* CS14 in R-3m, under biaxial strain of +3% in the (0001) plane: LDA hole conductivity effective mass (directional harmonic mean) 3.164 m0
* Ga4NAsSb2 in P3m1: PBEsol density of states N(E) averaged over approximately E_F ± 0.2 eV 0.231 states/eV per atom
* Al5GaInP7 in R3m: r2SCAN formation energy from the elements -0.65 eV/atom
* Sc4SrBaO8 in F-43m: HSE06 cell length a 9.356 angstrom, mass density 4.320 g/cm^3, mean nearest-neighbor separation 2.183 angstrom
* KScBi2O6 in R3: SevenNet-0 (machine-learned potential) isotropic shear modulus μ (Hill approximation) 36.69 GPa, isotropic Young's modulus in the Voigt–Reuss–Hill (VRH) scheme 96.47 GPa, C11 153.3 GPa, C12 77.56 GPa, C13 57.14 GPa, C33 109.7 GPa
* Co4KRbTe4 in C2/m, ↑↓↑↓ spin stacking of (110) planes: LDA (remark: doubtful: it includes the strain energy of another functional's geometry) ΔE vs. the FM-initialized calculation -13.16 meV per Co atom
* HfCdTlKS4 in I222: PBEsol theoretical electronic band gap 2.63 eV
* CuLaSi in P4/nmm: BEEF-vdW formation energy from the elements -0.55 eV/atom
* SnIn5Sb2AsTe in P1: PET-OMat-S+D3(BJ) (machine-learned potential) atomic volume 34.2 Å³ per atom
* Al2Co4MoTa in P4/mmm, +1.5% (001) biaxial strain, out-of-plane dimension fixed: MGGAC density of states N(E) averaged over approximately E_F ± 0.2 eV 0.302 states/eV per atom, degree of spin polarisation around E_F 95.65 %, maximum local spin moment 1.327 μ_B
* Nb2SbO7F in Cmmm, under biaxial strain of +3% in the (001) plane: HSE06 theoretical electronic band gap 2.70 eV
* AlCu2Pt in P4/mmm: SCAN+rVV10 atomic volume 12.6 Å³ per atom
* PbI2, sheet, -0.5% equibiaxial in-plane strain: PBEsol hole conductivity effective mass (directional harmonic mean) 1.100 m0, E_strained − E_unstrained 0.189 meV atom⁻¹, mean in-plane 2D stress (positive = tensile) -0.095 N/m
* C5H9NO3S in P1, 4.5 GPa: HSE06+D3(BJ) atomic volume 7.7 Å³ per atom [experiment: C5H9NO3S (P1) at ambient pressure: volume = 9.70 Å³/atom (298 K, diffraction)]
* SbOBr3 in C2/m: LDA theoretical minimum direct energy gap 0.308 eV
* Ni5CoFe2 in Pmmm, ε_[001] = -1.2%, uniaxial: PET-OMat-S (machine-learned potential) atomic volume 11.0 Å³ per atom